We ran r2SCAN on SrMgSi2 (Pnma) and found that its E_f is -0.41 eV/atom.

When Rb₂MoS₄ (Pnma) is calculated with r2SCAN, the E_f is -1.15 eV/atom.

We ran r2SCAN on Pr₂Ni₁₀H (Cmm2) (no spin) and found that its E_f is -0.19 eV/atom.

When Zn₂GeSiAs₄ (I4̄) is calculated with HSE06, the E_f is -0.25 eV/atom.

When D019 YAl3 (P63/mmc) is calculated with r2SCAN, the E_f is -0.47 eV/atom. In experiments on it, the formation enthalpy is -186 kJ/mol (give or take 0.019, at 298 K, by high-temperature Calvet calorimetry).

When anatase TiO₂ is calculated with r2SCANh, the E_f is -3.37 eV/atom. When TiO2 (I41/amd) is measured, the formation enthalpy is -218.1 kcal/mol (anatase, 298 K).

When RuPS (P2₁/c) is calculated with r2SCAN, the E_f is -0.69 eV/atom.

When CeFe₄Al₈ (I4/mmm) is calculated with r2SCAN, the E_f is -0.36 eV/atom.

When Mg₂Sn₃O₈ (P6₃mc) is calculated with r2SCAN, the E_f is -2.15 eV/atom.

When Rb₂CO₃ (P2₁/c) is calculated with r2SCAN+rVV10, the E_f is -1.93 eV/atom. In experiments on it, the formation enthalpy is -273.22 kcal/mol (298 K).

We ran r2SCAN on Na₈Li₁₆In₄₈N (C2/m) (no spin) and found that its E_f is -0.24 eV/atom.

We ran r2SCAN+rVV10 on Ba₂SrTi₂O₇ (I4mm) and found that its E_f is -3.42 eV/atom.

We ran r2SCAN on Na₆MgTi₃Si₂O₈(PO₄)₄ (P1) and found that its E_f is -2.75 eV/atom.

We ran r2SCAN on La4Ni3FeO12 (P-1) and found that its E_f is -2.56 eV/atom.

We ran r2SCAN on HfZrCo₄B₄ (P4/mmm) and found that its E_f is -0.62 eV/atom.

When Mg₃HgS₄ (P4̄3m) is calculated with r2SCAN, the E_f is -1.28 eV/atom.

When namansilite (NaMnSi₂O₆) is calculated with r2SCAN+U, the E_f is -2.73 eV/atom.

We ran r2SCAN on Na₂Pt₂As (C2/c) and found that its E_f is -0.56 eV/atom.

We ran r2SCANh on Rb₄BiAl(IO₃)₁₀ (C2) and found that its E_f is -0.77 eV/atom.

We ran r2SCAN+rVV10 on Ca2V3O8 (C2/m) and found that its E_f is -2.99 eV/atom.

We ran r2SCAN+rVV10 on SrAg (Pnma) and found that its E_f is -0.26 eV/atom.

We ran r2SCAN on Hf6Nb30C36O (Cm) (no spin) and found that its E_f is -0.70 eV/atom.

We ran r2SCAN on AuAl₃₁O₄₈ (R3) and found that its E_f is -3.17 eV/atom.

When TiIrBe₄ (F4̄3m) is calculated with r2SCAN, the E_f is -0.63 eV/atom.